SnCuO₂ (#99)
functional: PBE+D3(BJ)
remark: doubtful
lattice constant c: 4.226 Å
mean spacing of the layers: 4.226 Å

Ba₆N₂SbBi (#187), O-for-N substitution, 1 in 6
functional: GGA-PBE
remark: doubtful
lattice constant c: 6.670 Å
mean distance from the doped site to its 6 nearest neighbours: 2.725 Å
change in volume per atom: -0.646 %

LiC₆ (#191), under -3% of biaxial strain in the (0001) plane
functional: GGA-PBEsol
remark: doubtful
lattice constant c: 3.680 Å
experiment: unstrained LiC6 (stage-1, P6/mmm): c = 3.71 Å

ordered InP₀.₅As₀.₅ (#160), Pb-for-In substitution (next to 1 As and 3 P), 1 in 14
functional: GGA-PBE
remark: doubtful
lattice constant c: 21.15 Å
change in volume per atom: 1.537 %

TaWS3Se (P3m1), Sb substituting for S (site 2 of 3), 1 in 12
functional: r2SCAN+D3(BJ)
remark: doubtful
lattice constant c: 12.46 Å

α-quartz SiO2 (P3221), N substituting for O, 16.7% N
functional: GGA-PBEsol
lattice constant c: 5.476 Å
mean distance from the doped site to its 2 nearest neighbours: 1.704 Å
change in volume per atom: 2.353 %

HgS (mercury sulfide) (#154), I-for-S substitution, 1 in 12
functional: GGA-PBE
lattice constant c: 9.952 Å
mean distance from the doped site to its 2 nearest neighbours: 2.882 Å
change in volume per atom: 2.856 %

Zr3WO8 (P-4m2)
functional: GGA-PBEsol
remark: doubtful
lattice constant c: 10.04 Å

Ga7Te10 (R32), Sn substituting for Ga (site 1 of 3), 1 in 14
functional: GGA-PBE
lattice constant c: 18.56 Å
mean distance from the doped site to its 4 nearest neighbours: 2.889 Å

ordered GaSe₀.₅S₀.₅ (#156), Br-for-S substitution (site 4 of 4), 1 in 12
functional: PBE+D3(BJ)
remark: doubtful
lattice constant c: 31.41 Å

Hg₆Si₂O₇ (#12), Pb-for-Hg substitution (site 2 of 2), 1 in 12
functional: GGA-PBEsol
lattice constant c: 5.947 Å

SrK₄Se₂F₂ (#123)
functional: PBE+D3(BJ)
remark: doubtful
lattice constant c: 14.64 Å

SnAl₂PbO₆ (#146), P-for-O substitution (site 1 of 2), 16.7% P
functional: GGA-PBE
lattice constant c: 14.98 Å
mean distance from the doped site to its 3 nearest neighbours: 2.543 Å
change in volume per atom: 16.16 %

In2Ga2As3Sb (R3m), Si substituting for Ga (site 2 of 2), 1 in 8
functional: GGA-PBEsol
remark: doubtful
lattice constant c: 41.65 Å

PtRu (#123), Pd-for-Pt substitution, under -1.6% of biaxial strain in the (001) plane, 25% Pd
functional: GGA-PBEsol
remark: doubtful: the k-mesh, or the interpolation on it, may be too coarse
lattice constant c: 3.926 Å
mean distance from the doped site to its 12 nearest neighbours: 2.696 Å
change in volume per atom: -0.266 %

HgKSb (#194)
functional: GGA-PBEsol
remark: doubtful
lattice constant c: 10.07 Å
experiment: a = 4.78, c = 10.22 Å (powder diffraction)

Nb₂ZrHfO₈ (#115), H-for-O substitution (site 1 of 4), 12.5% H
functional: GGA-PBE
lattice constant c: 10.23 Å
mean distance from the doped site to its 2 nearest neighbours: 2.042 Å
change in volume per atom: -2.173 %

macedonite (lead titanate)
functional: GGA-PBEsol
remark: doubtful
lattice constant c: 4.187 Å
experiment: a = 3.903, c = 4.154 Å (tetragonal perovskite, 293 K)

AlCuK₄F₈ (#12), O-for-F substitution (site 5 of 5), 12.5% O
functional: GGA-PBEsol
remark: doubtful
lattice constant c: 8.380 Å

Hf4N3 (R3m), Zr substituting for Hf (site 2 of 4), 25% Zr
functional: GGA-PBE
remark: doubtful
lattice constant c: 31.84 Å

AuLiTe (#70)
functional: r²SCAN
remark: doubtful
lattice constant c: 11.72 Å

AlB3N4 (P-6m2)
functional: rVV10
remark: doubtful
lattice constant c: 13.36 Å

RbCl (R-3m), Ba substituting for Rb, under +1% of biaxial strain in the (111) plane, 12.5% Ba
functional: GGA-PBE
remark: doubtful
lattice constant c: 6.900 Å
mean distance from the doped site to its 8 nearest neighbours: 3.381 Å
change in volume per atom: 1.108 %

GaTlSeTe (#160), Br-for-Te substitution, 1 in 7
functional: r2SCAN+D3(BJ)
remark: doubtful
lattice constant c: 25.07 Å

Mo₂SSeTe₂ (#156), Sb-for-Mo substitution (next to 6 Te), 1 in 8
functional: r2SCAN+rVV10
lattice constant c: 14.09 Å
mean distance from the doped site to its 6 nearest neighbours: 2.921 Å
change in volume per atom: 4.434 %

NiSc (P4/mmm), Pt substituting for Ni, under +3% of biaxial strain in the (001) plane, 25% Pt
functional: GGA-PBEsol
remark: doubtful: the k-mesh, or the interpolation on it, may be too coarse
lattice constant c: 3.111 Å
mean distance from the doped site to its 14 nearest neighbours: 2.939 Å
change in volume per atom: 2.693 %

GaAs (I-4m2), Cd substituting for Ga, under -3% of biaxial strain in the (001) plane, 1 in 16
functional: GGA-PBEsol
remark: doubtful
lattice constant c: 5.920 Å

CsTlTiF6 (P3m1)
functional: GGA-PBEsol
remark: doubtful
lattice constant c: 5.163 Å
mean distance from Cs to its 12 nearest neighbours: 3.162 Å

SiH (#164)
functional: r2SCAN+D3(BJ)
remark: doubtful
lattice constant c: 4.942 Å
experiment: a = 3.83, c = 5.4 Å (diffraction)

ZnHg₆SeTe₆ (#160), P-for-Te substitution (site 3 of 6), 16.7% P
functional: GGA-PBE
remark: doubtful
lattice constant c: 79.42 Å

Al₅Cu₃ (#25), Ga-for-Al substitution (site 3 of 4), 20% Ga
functional: GGA-PBE
remark: doubtful
lattice constant c: 5.370 Å

Ga₂Al₃InAs₆ (#156)
functional: GGA-PBEsol
remark: doubtful
lattice constant c: 20.02 Å